Calculations on rock-salt NaCl with rSCAN yield a V/N of 22.0 Å³ per atom. In the lab, it shows a volume of 22.43 Å³/atom (298 K, diffraction).